Simulation summary

[r²SCAN] Be3Si2B2O10 in Pbcn, no. 60: energy of formation = -2.80 eV per atom
[r²SCAN] thallium(I) tellurite in Pmn21, no. 31: volume = 21.7 Å³ per atom [measured: Tl2TeO3 (Pban): volume = 20.07 Å³/atom (diffraction)]